DFT results

Within DFT-LDA, ordered Mo0.75W0.25Se2 (space group Pmm2, #25) (-0.75% equibiaxial strain in (010)) is found to have a computed smallest direct gap of 0.960 eV.
NbCoAl2 (space group I-4m2, #119) was studied in PET-OMat-S (machine-learned potential), where its shear modulus (Hill average) equals 40.41 GPa, its Young's modulus (Hill average) equals 110.9 GPa, its elastic constant C11 equals 181.2 GPa, its elastic constant C12 equals 145.7 GPa, its elastic constant C13 equals 119.7 GPa and its elastic constant C33 equals 172.1 GPa.
In experiments on Al (Fm-3m), the volume is 16.60 Å³/atom (diffraction). α-Al was studied in r2SCAN meta-GGA, where its volume equals 15.9 Å³/atom.
Within DFT (PBEsol), MgAl2ZrO6 (space group P4/mmm, #123) (remark: without LO-TO splitting) is found to have a top optical phonon of 868 cm-1.
Experiment gives Ti0.5Zr0.5O2 (orthorhombic, Pbcn) a density of 5.15 g/cm³ (theoretical density from unit cell). ordered Ti0.5Zr0.5O2 (space group Cmmm, #65) was studied in DFT (PBE), where its density equals 4.734 g/cm³, its mean distance to the nearest neighbour equals 2.006 Å, its lattice constant a equals 6.708 Å, its lattice constant b equals 6.779 Å, its lattice constant c equals 3.133 Å and its mean distance from the Zr site to its 6 nearest neighbours equals 2.100 Å.
Within DFT (PBE), ordered Ta0.25Nb0.75As0.5P0.5 (space group Cm, #8) (remark: doubtful) is found to have a shear modulus (Hill average) of 94.37 GPa, a Young's modulus (Hill average) of 240.4 GPa, a Poisson's ratio (Hill average) of 0.274, a longitudinal speed of sound in a polycrystal of 6.047 km/s, a transverse speed of sound in a polycrystal of 3.376 km/s and an elastic Debye temperature of 436.6 K.
Within DFT (PBEsol), Heusler AuCuZn2 is found to have an energy of formation of -0.15 eV/atom.
Within rev-vdW-DF2, h-BN (-0.75% equibiaxial strain in (0001)) is found to have a strain normal to the (0001) plane of -0.112 %.
A sheet of W2SSe3 was studied in DFT (PBE) (remark: doubtful), where its ionization energy equals 5.07 eV.
Within r2SCAN meta-GGA, ordered Ba0.6Sr0.4CrO3 (space group Cmmm, #65) is found to have a net moment of 0.40 μB/atom.
Within PET-OMAD-S (machine-learned potential), CsCdSb (space group P4/nmm, #129) is found to have an energy of formation of -0.42 eV/atom.
Within revPBE, vacancy-ordered double perovskite Cs2PdCl6 is found to have a mean electron mass of 1.19 m_e.